## DyRbO2 [R-3m]
PBEsol, at 300 K with vibrations results
PBEsol volume at 300 K including vibrational effects: 16.96 Å³/atom
experiment: volume 16.96 Å³/atom (diffraction)

## NaAgBi [P63/mmc]
r²SCAN results
average volume per atom: 24.3 Å³/atom

## InAlTe3 [Cc]
r²SCAN results
remark: without LO-TO splitting
top zone-centre optical mode: 336 cm^-1

## TaI2Cl2 [Immm]
r2SCAN+rVV10 results
net spin moment: 0.00 Bohr magnetons per atom

## CaZr2N3 [Immm]
r²SCAN results
density: 5.78 g cm⁻³
cohesive energy per atom: 6.44 eV per atom
total density of states (TDOS) at E_F: 0.21 per eV per atom

## NaSbTe2 [C2/c]
r²SCAN results
net spin moment: 0.00 Bohr magnetons per atom

## Li2SiCl6 [P-31m]
r2SCAN+rVV10 results
average volume per atom: 18.9 Å³/atom

## SnRaS2 [C2/m]
r2SCAN+rVV10 results
average volume per atom: 31.1 Å³/atom

## SrLi2SiO4 [P3121]
at 0 K, r2SCAN results
largest component of the clamped Pockels tensor: 0.06 pm/V
maximum clamped electro-optic figure of merit n³r: 0.30 pm/V
largest clamped electro-optic figure of merit n³r/ε with ε along the field: 0.03 pm/V

## Zn3Pt4Ge5 [P-43m]
r²SCAN results
average volume per atom: 17.6 Å³/atom

## InSiTe3 [R-3]
r2SCAN+rVV10 results
average volume per atom: 31.3 Å³/atom

## TaNa3O4 [P2/c]
r2SCAN+rVV10 results
enthalpy of formation: -2.55 eV per atom

## Ni2TaAl [Fm-3m]
r²SCAN results
ρ_ph(300 K) along the best-conducting direction (r2SCAN): 63.06 μΩ-cm
r2SCAN electrical resistivity anisotropy ratio (max/min): 1
phonon-limited resistivity at 77 K from the Ziman formula (r2SCAN): 13.44 μΩ-cm
temperature coefficient of the phonon-limited resistivity at 300 K in r2SCAN: 0.344 % per K
electron transport lifetime τ_tr at 300 K (Drude model, r2SCAN): 4.4 fs
unscreened plasma frequency ω_p from the r²SCAN functional: 4.19 eV

## BiPdLi [F-43m]
r²SCAN results
average volume per atom: 21.1 Å³/atom

## Li2ZnGe3 [Pna21]
r²SCAN results
net spin moment: 0.00 Bohr magnetons per atom

## NF6H [I-4m2]
rev-vdW-DF2 results
enthalpy of formation: -0.64 eV per atom

## AuKTe [Pmma], gap: HSE06, wavelength: 589, thickness: 500
r2SCAN+rVV10 with independent particles and HSE06's gap, at long wavelengths results
independent-particle refractive index in the long-wavelength limit: 2.41
zero-frequency birefringence at the independent-particle level: 0.702

## Sc3BSb [Pm-3m]
r²SCAN results
density: 4.48 g cm⁻³
cohesive energy per atom: 4.92 eV per atom
total density of states (TDOS) at E_F: 0.51 per eV per atom

## GaZr [I41/amd]
isotropic Eliashberg theory in PBEsol results
T_c (isotropic Migdal–Eliashberg): 0.0 K

## CuNb2Ti2Ge [F222]
anisotropic Eliashberg theory in PBEsol results
T_c (aniso. Eliashberg): 2.4 K

## Mg4HgO5 [R-3m]
r²SCAN results
net spin moment: 0.00 Bohr magnetons per atom

## MnF4 [I-42d]
r2SCAN+U results
shear elastic modulus: 3 GPa
Young's modulus (Y): 6 GPa

## I-MoCu2S4 [I-42m]
HSE06 results
calculated band-gap energy: 1.89 eV

## Na5CaO2 [R-3m]
phonons alone in r2SCAN, at 300 K results
r2SCAN electron mean free path at 300 K: 33.6 nm